Simulation summary

hexagonal Al3PtTi2 (space group P63/mmc) | r2SCAN meta-GGA | volume per atom 15.7 Å3/atom
HfVS2Se2 (space group Cm) | rVV10 | volume per atom 22.0 Å3/atom
HfTi2In (space group P4/mmm) | DFT (PBEsol) | volume per atom 18.5 Å3/atom
orthorhombic WTi (space group Cmme) | PET-OMAD-S (machine-learned potential) | volume per atom 16.0 Å3/atom
C14 Laves phase Ag2K | r2SCAN meta-GGA | volume per atom 24.1 Å3/atom
Bi4Sb2Se9 (space group C2/m) | PET-MAD-S 1.6+D3(BJ) (machine-learned potential) | volume per atom 28.7 Å3/atom
tetragonal ZnCu2Cl4 (space group I-42m) | PET-OMat-S (machine-learned potential) | volume per atom 22.6 Å3/atom
Fe3CoPdNi (space group Pm) | DFT (PBEsol) | volume per atom 11.6 Å3/atom
orthorhombic VZr2Hf4Sb2 (space group Amm2) | MACE-MPA-0 (machine-learned potential) | volume per atom 21.3 Å3/atom
NbRhAu (space group I4mm) | r2SCAN+D3(BJ) | volume per atom 16.1 Å3/atom
rhombohedral HfScP2 (space group R-3m) | r2SCAN meta-GGA | volume per atom 18.2 Å3/atom
monoclinic Zn2Ir2YLaCa2 (space group C2) | DFT (PBEsol) | volume per atom 22.9 Å3/atom
rhombohedral Pd3Ge4 (space group R-3m) | MACE-MPA-0 (machine-learned potential) | volume per atom 17.8 Å3/atom
BiCuO2 (space group C2/m) | SevenNet-0+D3(BJ) (machine-learned potential) | volume per atom 17.2 Å3/atom
monoclinic Bi4SeS3Cl4 (space group Pm) | vdW-DF-C09 | volume per atom 25.5 Å3/atom
MgZn2-type Na2K | DFT (PBEsol) | volume per atom 46.7 Å3/atom; vs experiment: volume 49.76 Å³/atom (diffraction)
orthorhombic GaIn2As3 (space group Cmc21) | r2SCAN meta-GGA | volume per atom 26.5 Å3/atom
orthorhombic Ge2Sn2Se3Te (space group Amm2) | DFT-LDA | volume per atom 23.9 Å3/atom
rhombohedral SnCoF6 (space group R-3) | MACE-MPA-0 (machine-learned potential) | volume per atom 14.9 Å3/atom; vs experiment: volume 13.65 Å³/atom (diffraction)
Zr3Ti2C4N (space group Imm2) | PET-OMat-S (machine-learned potential) | volume per atom 11.8 Å3/atom
monoclinic IrCaO4 (space group C2/c) | r2SCAN meta-GGA | volume per atom 14.1 Å3/atom
tetragonal Al2SbP (space group I-42d) | DFT (PBEsol) | volume per atom 25.7 Å3/atom
tetragonal Ga4CuRh3 (space group P4/mmm) | r2SCAN meta-GGA | volume per atom 13.5 Å3/atom
rhombohedral HgGe2S2 (space group R-3m) | PET-OMAD-S (machine-learned potential) | volume per atom 22.8 Å3/atom